| Formula | Space group | Case | Functional | Remark | Result | experimental value |
|---|---|---|---|---|---|---|
| Fr2I6InY | Fm-3m | Cl atom occupying an I lattice site (Cl_I), on 1 of 24 sublattice sites | r2SCAN meta-GGA | - | energy of substitution -0.83 eV | - |
| Sr2CaAu | Pnma | (010) surface, 5.2 Å film | v2-sregTM | - | work function φ 2.50 eV | - |
| mitrofanovite Pt3Te4 | R-3m | Ru atom occupying a Pt lattice site (Ru_Pt) (next to 6 Te), on 1 of 12 sublattice sites | r2SCAN meta-GGA | - | a 4.004 angstrom; unit cell dimension c 36.74 angstrom; average distance from the dopant site to its 6 nearest neighbors 2.649 angstrom; relative change in mean atomic volume -0.820 % | - |
| CaGa3Zn2 | P6/mmm | - | DFT-LDA | - | density of states within about 0.4 eV of the Fermi energy 0.341 states/eV per atom | - |
| Al2Au6Cu | Fmmm | (010)-oriented surface, 11.2 Å thick layer | DFT (PBEsol) | - | surface energy 0.89 J/m² | - |
| Ga5PAs4 | I-4m2 | - | HSE12s | - | calculated band gap 1.69 eV | Ga5PAs4 (alloy, F-43m): band gap = 1.62 eV (300 K) |
| Ba2CaOP2Sr | Immm | - | B3PW91 | - | calculated band gap 1.57 eV | - |
| Ge2HfNi | Pmn21 | - | DFT (PBEsol) | - | formation enthalpy -0.43 eV atom⁻¹ | - |
| Ni2P2Sr | I4/mmm | (100)-oriented surface, 3.9 Å thick layer | HSE06 hybrid DFT | - | calculated smallest valence-to-conduction band gap at the same k-point 0.889 eV | - |
| IrLu4O12Sc2 | P1 | - | HISS | doubtful | electron effective mass 2.20 m_e | - |
| ordered Ba1.5Sr0.5InGaO5 | P1 | - | DFT (PBEsol) | - | alloy formation enthalpy from the Ima2 parent compounds Ba2InGaO5 and Sr2InGaO5 2.773 meV atom⁻¹ | - |
| vacancy-ordered double perovskite rubidium hafnium chloride | - | - | r2SCAN meta-GGA | - | a 10.19 angstrom | - |